{"compound": "GaAl3N4", "space_group": "Amm2", "system": "-0.5% biaxial strain in the (001) plane", "method": "HLE17", "theoretical smallest direct gap [eV]": 3.887, "observed": "Al0.75Ga0.25N (alloy, wurtzite, P63mc): band gap 5.25 eV (film, 300 K, deep-UV photoluminescence)"}
{"compound": "rhombohedral cadmium carbodiimide", "space_group": "R-3m", "system": "under biaxial strain of +3% in the (11-20) plane", "method": "revPBE0", "theoretical smallest direct gap [eV]": 4.343}
{"compound": "tetragonal MgAg2SiS4", "space_group": "P-42m", "method": "MGGAC", "theoretical smallest direct gap [eV]": 2.313}
{"compound": "monoclinic hafnium zirconate", "space_group": "Pc", "system": "under biaxial strain of +1% in the (001) plane", "method": "HSE06", "theoretical smallest direct gap [eV]": 5.795}